Simulation summary

formula & symmetry & case & functional & remark & result & expt. \\
\hline
Cs₂Pd₂PtSe₄ & No. 69 & +1.5% biaxial strain in the (010) plane, other dimensions held & DFT (PBEsol) & doubtful & static dielectric constant 10.9 & - \\
CdZnSSe & No. 160 & - & HSE06 hybrid DFT & - & calculated band gap 1.81 eV & Cd0.5Zn0.5S0.5Se0.5 (wurtzite, P63mc): band gap 2.45 eV (film, 300 K, optical transmission) \\
MgScTa & No. 107 & - & LAK & - & volume 21.5 Å³/atom & - \\
SrCoS₂O₈ & No. 12 & - & DFT (PBEsol) & - & net magnetic moment 0.25 μB/atom & - \\
LiAgTaNbO₆ & No. 146 & - & MACE-MPA-0+D3(BJ) (machine-learned potential) & - & bulk modulus 130 GPa & - \\
Mo₅Al & No. 65 & on the lattice of Nb5Al & vdW-DF-cx & - & density of states within about 0.2 eV of the Fermi level 1.039 states/eV per atom & - \\
alpha-AlAsO₄ & - & - & HSE06 hybrid DFT & - & calculated band gap 6.28 eV & - \\
Ti₄RhCu & No. 123 & - & PET-OMat-S (machine-learned potential) & without LO-TO splitting & highest zone-center phonon frequency 326 cm-1 & - \\